First-principles data

Calculations on niobium trisulfide-I with r2SCAN+D3(BJ) yield an average volume per atom of 19.0 A^3/atom.
Calculations on KPdF3 (Pm-3m) with rSCAN yield an average volume per atom of 15.3 A^3/atom.
With SevenNet-0 (machine-learned potential), we obtain for tetragonal barium manganese arsenide (I4/mmm) an average volume per atom of 21.0 A^3/atom.
Calculations on rhombohedral Sc5CuSe6S2 (R3m) (biaxially strained by +0.5% in the (0001) plane) with r2SCAN yield an average volume per atom of 23.6 A^3/atom.
With PBEsol, we obtain for cubic MgHg3Te4 (P-43m) an average volume per atom of 34.2 A^3/atom.
Calculations on cubic TaPt (Pm-3m) with OFR2 yield an average volume per atom of 16.6 A^3/atom.
Calculations on trigonal K2SrPbSn2O7 (P3) with LAK yield an average volume per atom of 20.6 A^3/atom.
With MACE-MPA-0 (machine-learned potential), we obtain for orthorhombic InYO2 (Cccm) an average volume per atom of 14.8 A^3/atom.
Calculations on orthorhombic Ti4Ni2Si3Ge (Amm2) with PBEsol yield an average volume per atom of 13.8 A^3/atom.
Calculations on rhombohedral RbScTe2 (R-3m) with HSE12 yield an average volume per atom of 34.0 A^3/atom.
Calculations on monoclinic In5Ga3Bi8 (C2/m) with r2SCAN yield an average volume per atom of 28.9 A^3/atom.
Calculations on Ag3Cu3Pt (Cmcm) (+0.5% biaxial strain in the (100) plane) with PET-OMat-S (machine-learned potential) yield an average volume per atom of 15.0 A^3/atom.
With PET-MAD-S 1.6 (machine-learned potential), we obtain for Fr4MgP2 (R-3m) an average volume per atom of 46.9 A^3/atom.
With rVV10, we obtain for C28H12F4N4O2S2 (P-1) an average volume per atom of 10.9 A^3/atom. In the lab, it shows a volume of 11.58 Å³/atom (298 K, diffraction).
Calculations on C4H5BrIN3 (P-1) with rev-vdW-DF2 yield an average volume per atom of 13.7 A^3/atom.
Calculations on tetragonal V3Mo4 (I4/mmm) with r2SCAN yield an average volume per atom of 14.5 A^3/atom.
Calculations on TlGeTe3 (P21/m) (at 1 GPa) with r2SCAN (remark: doubtful: the cells may differ in a second way, such as a distortion that only some of them made, so their differences needn't come from the stated change) yield an average volume per atom of 30.2 A^3/atom.
Calculations on BaRu2Ge2 (Fddd) (+1.5% biaxial strain in the (010) plane) with r2SCAN yield an average volume per atom of 22.0 A^3/atom.
With PET-OMat-S (machine-learned potential), we obtain for Co2In (P63/mmc) an average volume per atom of 14.1 A^3/atom.
Calculations on PdAgCuO4 (Imma) with MACE-MPA-0 (machine-learned potential) yield an average volume per atom of 12.4 A^3/atom.
Calculations on orthorhombic Mn2Li3Au3 (Pmmm) with HSE06 (remark: not the ground state) yield an average volume per atom of 16.6 A^3/atom.
With HISS, we obtain for trigonal Sc3Pd2Cu (P-3m1) an average volume per atom of 17.8 A^3/atom.
With HSEsol+SOC, we obtain for CeNi (R-3m) an average volume per atom of 17.2 A^3/atom.
With r2SCAN, we obtain for tetragonal LuGaAl2O6 (P4/mmm) an average volume per atom of 9.6 A^3/atom.